Calculated properties

compound & symmetry & case & measured & functional & remark & result \\
\hline
molybdenum ditelluride & - & sheet, in-plane ε$_{xx}$ = ε$_{yy}$ = -1.5% & - & PBE & - & near-Fermi-level density of states (DOS, window half-width ≈ 0.2 eV) 0.265 states/eV per atom; energy relative to the unstrained structure 5.834 meV atom⁻¹; average in-plane stress (tensile positive) -1.773 N/m \\
Ni$_3$PtGeSi$_3$ & Pm & - & - & PBE & - & near-Fermi-level density of states (DOS, window half-width ≈ 0.2 eV) 0.295 states/eV per atom \\
Li2TlIn & F-43m & - & - & MS2 & - & near-Fermi-level density of states (DOS, window half-width ≈ 0.2 eV) 0.236 states/eV per atom; average v$_F$ 7.668 10⁵ m/s \\
SnSi4CGe4 & Imm2 & - & - & PBE & - & near-Fermi-level density of states (DOS, window half-width ≈ 0.2 eV) 0.112 states/eV per atom \\
niobium carbide & P$\bar{6}$m2 & - & - & PBE & - & near-Fermi-level density of states (DOS, window half-width ≈ 0.2 eV) 0.833 states/eV per atom; average v$_F$ 3.600 10⁵ m/s \\
VCr3C4 & Pmmm & - & - & r2SCAN & - & near-Fermi-level density of states (DOS, window half-width ≈ 0.2 eV) 0.569 states/eV per atom; spin polarisation of the electronic states near the Fermi level 53.70 %; maximum local spin moment 1.850 Bohr magnetons \\
Pd$_2$GeSi & P2$_1$/m & under +3% shear between [001] and [100] & - & PBE & - & near-Fermi-level density of states (DOS, window half-width ≈ 0.2 eV) 0.296 states/eV per atom \\
CoLa$_2$O$_4$ & I4/mmm & - & CoLa2O4 (Cmce): ordered moment 2.9 μB (for Co) & r2SCAN+rVV10 & - & near-Fermi-level density of states (DOS, window half-width ≈ 0.2 eV) 0.171 states/eV per atom; spin polarisation of the electronic states near the Fermi level -36.18 %; maximum local spin moment 2.085 Bohr magnetons \\
NbTa$_2$Ge$_6$ & C222 & (010) in-plane biaxial strain of +1% & - & PBEsol & - & near-Fermi-level density of states (DOS, window half-width ≈ 0.2 eV) 0.398 states/eV per atom; energy relative to the unstrained structure 3.608 meV atom⁻¹; avg. in-plane stress (+ = tension) 3.808 GPa \\
TiHfC$_2$ & C2/m & - & - & PBE & - & near-Fermi-level density of states (DOS, window half-width ≈ 0.2 eV) 0.148 states/eV per atom \\
ScV2N2Cl & P-6m2 & - & - & PBE & - & near-Fermi-level density of states (DOS, window half-width ≈ 0.2 eV) 0.749 states/eV per atom \\
HgPtSeTe & P4/mmm & using the PtPbSeTe cell parameters & - & LDA & - & near-Fermi-level density of states (DOS, window half-width ≈ 0.2 eV) 0.580 states/eV per atom; average v$_F$ 7.935 10⁵ m/s \\
LaCeH6 & R-3m & - & - & PBEsol & doubtful & near-Fermi-level density of states (DOS, window half-width ≈ 0.2 eV) 0.890 states/eV per atom \\
SnSi3C2Ge2 & Pmm2 & -1.2% biaxial strain in the (100) plane & - & PBE+D3 & - & near-Fermi-level density of states (DOS, window half-width ≈ 0.2 eV) 0.227 states/eV per atom \\
MoW$_2$Ge$_2$Si$_4$ & C2/m & - & - & r2SCAN & - & near-Fermi-level density of states (DOS, window half-width ≈ 0.2 eV) 0.085 states/eV per atom \\
Fe$_4$C & Pm$\bar{3}$m & using the Fe$_4$N cell parameters & - & PBEsol & - & near-Fermi-level density of states (DOS, window half-width ≈ 0.2 eV) 1.022 states/eV per atom; spin polarisation of the electronic states near the Fermi level -70.58 %; maximum local spin moment 3.004 Bohr magnetons \\
GaIn$_2$Te$_3$ & Immm & - & - & LAK & - & near-Fermi-level density of states (DOS, window half-width ≈ 0.2 eV) 0.366 states/eV per atom \\
Nb$_3$Ti$_3$C$_4$ & P$\bar{3}$m1 & pressurized to 10 GPa & - & TPSS & - & near-Fermi-level density of states (DOS, window half-width ≈ 0.2 eV) 0.407 states/eV per atom \\
Mo & Im-3m & at 6 GPa & Mo (Im-3m): product of resistivity and mean free path 7.7 10⁻¹⁶ Ω m² (film, 295 K, by Fuchs' model, Fuchs-Sondheimer fit of resistivity against thickness); Mo (Im-3m) at ambient pressure: plasma energy 5.78 eV (from infrared Drude fit, optical) & revPBE & - & near-Fermi-level density of states (DOS, window half-width ≈ 0.2 eV) 0.625 states/eV per atom; average v$_F$ 7.977 10⁵ m/s; orientationally averaged unscreened plasma frequency 8.752 eV; orientation-averaged ρλ product 5.918 10⁻¹⁶ Ω m² \\
CuGaO2 & P3m1 & at 4 GPa & - & PBE+D3 & doubtful: the average over energy may be far from the value at the Fermi level itself, and can even change the other way & near-Fermi-level density of states (DOS, window half-width ≈ 0.2 eV) 0.399 states/eV per atom \\
FeTiLa$_2$O$_6$ & P4/mmm & - & - & r2SCAN & - & near-Fermi-level density of states (DOS, window half-width ≈ 0.2 eV) 0.264 states/eV per atom; spin polarisation of the electronic states near the Fermi level -55.01 %; maximum local spin moment 3.660 Bohr magnetons \\
L10 NiFe & P4/mmm & +0.75% uniaxial strain along [001] & unstrained NiFe (alloy, Fm-3m): ordered moment 2.6 μB (for Fe, neutron diffuse scattering) & LDA & - & near-Fermi-level density of states (DOS, window half-width ≈ 0.2 eV) 0.700 states/eV per atom; average v$_F$ 4.111 10⁵ m/s; spin polarisation of the electronic states near the Fermi level -32.34 %; maximum local spin moment 2.550 Bohr magnetons \\
AlAuCu$_2$ & Fm$\bar{3}$m & - & - & PBE & - & near-Fermi-level density of states (DOS, window half-width ≈ 0.2 eV) 0.267 states/eV per atom; average v$_F$ 12.29 10⁵ m/s \\
HfZrWC & P-6m2 & on the lattice of HfTiWC & - & LAK & - & near-Fermi-level density of states (DOS, window half-width ≈ 0.2 eV) 0.720 states/eV per atom \\
NbW & Cmmm & - & - & r2SCAN & - & near-Fermi-level density of states (DOS, window half-width ≈ 0.2 eV) 0.632 states/eV per atom; average v$_F$ 7.319 10⁵ m/s \\
Ga$_3$P$_2$Sb & P3m1 & (0001) in-plane biaxial strain of -3% & - & PBEsol+D3 & - & near-Fermi-level density of states (DOS, window half-width ≈ 0.2 eV) 0.089 states/eV per atom \\
Re2AgIn & P4/mmm & - & - & r2SCAN+rVV10 & - & near-Fermi-level density of states (DOS, window half-width ≈ 0.2 eV) 1.012 states/eV per atom; average v$_F$ 4.223 10⁵ m/s \\
PbSi$_3$C$_3$Sn & P3m1 & (0001) in-plane biaxial strain of +0.8% & - & r2SCAN+rVV10 & doubtful: the k-mesh, or the interpolation on it, may be too coarse & near-Fermi-level density of states (DOS, window half-width ≈ 0.2 eV) 0.186 states/eV per atom \\
RbNbF3 & Pm-3m & at 12 GPa & - & PBE & - & near-Fermi-level density of states (DOS, window half-width ≈ 0.2 eV) 1.016 states/eV per atom \\
W$_2$NbZrN$_4$ & Pmm2 & (001) in-plane biaxial strain of -1% & - & PBEsol & - & near-Fermi-level density of states (DOS, window half-width ≈ 0.2 eV) 0.250 states/eV per atom; energy relative to the unstrained structure 4.581 meV atom⁻¹; avg. in-plane stress (+ = tension) -6.923 GPa \\
Mn$_2$AsP$_2$ & P6$_3$/mmc & - & - & r2SCAN+rVV10 & - & near-Fermi-level density of states (DOS, window half-width ≈ 0.2 eV) 0.697 states/eV per atom \\
rock-salt titanium nitride & - & - & - & rSCAN & - & near-Fermi-level density of states (DOS, window half-width ≈ 0.2 eV) 0.387 states/eV per atom; average v$_F$ 7.683 10⁵ m/s \\